lonsdaleite (C) (space group #194)
functional: PBE
calculated smallest direct gap: 4.969 eV
experimental value: C (diamond, Fd-3m): smallest direct gap 7.3 eV (298 K)

Y3ScIn4Ga4N12 (space group P3m1), on the lattice of Y3ScIn4Al4N12
functional: HSE06
calculated smallest direct gap: 2.727 eV

ordered Sn0.5Si0.5O2 (space group #65), (001) plane strained biaxially by +1%
functional: PBEsol
calculated smallest direct gap: 1.914 eV

ordered Cd0.5Zn0.5S (space group #115), (001) plane strained biaxially by +0.75%
functional: mBJ
calculated smallest direct gap: 3.045 eV

rhombohedral NbKO3 (space group #160), -2.4% axial strain along [11-20] at fixed cross-section
functional: HSE06@PBE
calculated smallest direct gap: 4.857 eV

ordered In0.5GaAl0.5O3 (space group #8), (010) plane strained biaxially by -1.5%
functional: HSE06@PBE
calculated smallest direct gap: 3.753 eV

GaScO3 (space group #161), lattice parameters set to ScAlO3 values
functional: PBE
calculated smallest direct gap: 4.551 eV

ordered W0.5Mo0.5S2, sheet, uniaxial strain εxx = -0.75%, x ∥ shortest lattice vector
functional: SCAN
calculated smallest direct gap: 1.811 eV

Na2O (space group #224), 2 GPa
functional: HSE06@PBE
calculated smallest direct gap: 2.053 eV

Ge2Si (space group #119), (001) plane strained biaxially by -1%
functional: LDA
calculated smallest direct gap: 0.460 eV

SnGe2Si2 (space group Cm), +1% biaxial strain in the (001) plane
functional: PBEsol
calculated smallest direct gap: 0.468 eV

ordered PbZr0.5Ti0.5O3 (space group #99)
functional: GW (G0W0 from PBE)
calculated smallest direct gap: 3.559 eV

GaTe (space group #160)
functional: GW (G0W0 from PBE)
calculated smallest direct gap: 1.518 eV
experimental value: GaTe (P63/mmc): smallest direct gap 1.45 eV (film, optical transmission)

β-Ga2O3 (space group C2/m), +3% uniaxial strain along [100]
functional: PBE
calculated smallest direct gap: 2.204 eV
experimental value: unstrained Ga2O3 (β, C2/m): smallest direct gap 4.9 eV (ARPES)

wurtzite SiC, wurtzite input cell
functional: PBE+D3(BJ)
calculated smallest direct gap: 3.947 eV
experimental value: SiC (3C, F-43m): smallest direct gap 6.0 eV (298 K)

ordered MoSe1.5Te0.5, sheet
functional: r2SCAN
calculated smallest direct gap: 1.412 eV

TaLi2AsO6 (space group #148), lattice parameters set to Li2TaNbO6 values
functional: r²SCANh
calculated smallest direct gap: 3.572 eV

Cs2Pb2ClBr5 (space group Fmm2), -0.8% biaxial strain in the (010) plane
functional: PBE0@PBE
calculated smallest direct gap: 2.981 eV

BaCaZr2O6 (space group Amm2)
functional: LDA (VWN)
calculated smallest direct gap: 3.617 eV

tetragonal LiBO2, ε_[001] = -1.5%, uniaxial
functional: GW (G0W0 from PBE)
calculated smallest direct gap: 10.02 eV
experimental value: unstrained LiBO2 (P21/c): optical gap 7.56 eV (vacuum-UV transmission cutoff)

Mg2SiO4 (space group #164)
functional: HSE06+D3(BJ)
calculated smallest direct gap: 6.588 eV
experimental value: Mg2SiO4 (forsterite, Pnma): band gap 8.4 eV (single crystal)

Hf2ScKO6 (space group #38)
functional: SCAN
calculated smallest direct gap: 4.128 eV

Ge2BiSb3Te8 (space group Pm), -1% biaxial strain in the (001) plane
functional: rev-vdW-DF2
calculated smallest direct gap: 0.283 eV

PX-phase TiPbO3
functional: revPBE
calculated smallest direct gap: 2.296 eV

WSe2, sheet, on the lattice of WS2
functional: HSE06@PBE
calculated smallest direct gap: 2.706 eV

Ga5InP6 (space group #156), +3.6% shear, axes [1-100] and [11-20]
functional: PBE0@PBE
calculated smallest direct gap: 2.228 eV

SnGe2S3 (space group Cm)
functional: HSE06@PBE
calculated smallest direct gap: 0.718 eV

GaAs (space group #216), lattice parameters set to GaP values
functional: LDA
calculated smallest direct gap: 1.190 eV
experimental value: unstrained GaAs (ZnS type, F-43m): band gap 1.35 eV (298 K)

InGa2AlTe4 (space group P3m1)
functional: vdW-DF-cx
calculated smallest direct gap: 0.598 eV

ordered Hf0.25Zr0.75C (space group #215)
functional: PBE0@PBE
calculated smallest direct gap: 1.143 eV

HfLi8O6 (space group #148)
functional: TASK
calculated smallest direct gap: 7.296 eV

In2Ga2Se3Te (space group P3m1), +1.5% biaxial strain in the (0001) plane, other dimensions held
functional: HSE06
calculated smallest direct gap: 0.592 eV